Simulation summary

According to HSE, monoclinic KSi$_{2}$P$_{3}$ (space group C2/c) has a calculated bandgap of 1.7 eV.
According to HSE, La6Y5ScO18 (space group P21/c) has a calculated bandgap of 6.1 eV.
At the HSE level, cubic LuAuSi (space group F$\bar{4}$3m) shows a calculated bandgap of 0.4 eV.
At the r²SCAN level, hexagonal AgCl (space group P6$_{3}$/mmc) shows a calculated bandgap of 1.8 eV. As measured, AgCl (rock salt, Fm-3m) has a band gap of 3.25 eV (indirect).
According to HSE, γ-BiB3O6 (space group P21/c) has a calculated bandgap of 4.8 eV. Measurements on BiB3O6 (C2) find a band gap of 4.55 eV (single crystal).
According to HSE, orthorhombic BaSnGeSbAs (space group Pmm2) has a calculated bandgap of 0.2 eV.
At the DD-RSH-CAM with spin-orbit coupling level, monoclinic GaBO$_{3}$ (space group P2$_{1}$) shows a calculated bandgap of 8.3 eV.
At the HSE level, Tl2Au4S3 (space group Pmmn) shows a calculated bandgap of 1.7 eV. In experiments on Tl2Au4S3 (phase not stated), the band gap is 1.63 eV (direct).
At the HSE level, orthorhombic Sb$_{4}$B$_{2}$O$_{9}$ (space group P2$_{1}$2$_{1}$2) shows a calculated bandgap of 4.3 eV.
At the G0W0 with spin-orbit coupling level, orthorhombic In$_{4}$AsP$_{3}$ (space group Pmn2$_{1}$) shows a calculated bandgap of 1.2 eV.
At the HSE level, orthorhombic Li$_{2}$V$_{2}$SeS$_{3}$ (space group Pmc2$_{1}$) shows a calculated bandgap of 1.4 eV.
According to r2SCAN+rVV10, orthorhombic MgGe$_{2}$F$_{6}$ (space group Pmn2$_{1}$) has a calculated bandgap of 5.3 eV.
At the HSE level, monoclinic LiCaAlBi$_{2}$ (space group P2/m) shows a calculated bandgap of 0.1 eV.
According to HSE, Sr3Cr2O5 (space group Immm) has a calculated bandgap of 2.2 eV.
At the HSE level, monoclinic Rb$_{5}$SnP$_{3}$ (space group P2$_{1}$/c) shows a calculated bandgap of 1.5 eV.
At the r2SCAN+rVV10 level, monoclinic KTlIn$_{2}$TeSe$_{3}$ (space group C2) shows a calculated bandgap of 2.0 eV.
According to r2SCAN+rVV10, monoclinic BaSbI (space group P2$_{1}$/m) (remark: without spin-orbit coupling) has a calculated bandgap of 0.0 eV.
At the r²SCAN level, Ba2Pd (space group P63/mmc) shows a calculated bandgap of 0.0 eV.
At the r²SCAN level, cubic TmZr$_{3}$ (space group Pm$\bar{3}$m) (remark: 4f levels left out) shows a calculated bandgap of 0.0 eV.
According to HSE, tetragonal Cu$_{3}$Be$_{2}$B$_{3}$S$_{8}$ (space group P$\bar{4}$) has a calculated bandgap of 2.9 eV.
According to r2SCAN+rVV10, hexagonal LaCd$_{2}$ZnP$_{3}$ (space group P6$_{3}$/mmc) has a calculated bandgap of 1.0 eV.
According to HSE, Rb8Ge4Sb4O3S13I4 (space group P1) has a calculated bandgap of 3.1 eV.
According to r2SCANh, Ti₂CdCaO₆ (space group Pm) has a calculated bandgap of 3.6 eV.
At the DD-RSH-CAM with spin-orbit coupling level, trigonal InAlTe$_{2}$IBr (space group P3m1) shows a calculated bandgap of 2.3 eV.
At the HSE level, trigonal Ta$_{2}$Si$_{4}$O$_{13}$ (space group P321) shows a calculated bandgap of 6.2 eV.
At the HSE level, rhombohedral Zn(NO$_{3}$)$_{2}$ (space group R$\bar{3}$) shows a calculated bandgap of 4.3 eV.
According to HSE, MgAuSb (space group I-4c2) has a calculated bandgap of 0.0 eV.
According to r²SCAN, cubic Ta$_{3}$NbC$_{4}$ (space group Pm$\bar{3}$m) has a calculated bandgap of 0.0 eV.
According to G0W0 with spin-orbit coupling, cubic double perovskite Sr$_{2}$AlSbO$_{6}$ has a calculated bandgap of 5.1 eV.
According to HSE, hexagonal ZnO (space group P6$_{3}$mc) has a calculated bandgap of 2.5 eV. Experimentally, ZnO (phase not stated) has a band gap of 3.2 eV (near room temperature).
At the HSE level, monoclinic CaAlTiN$_{3}$ (space group P2$_{1}$) shows a calculated bandgap of 4.0 eV.
At the r2SCAN+rVV10 level, KNbS2 (space group P-6m2) shows a calculated bandgap of 0.9 eV.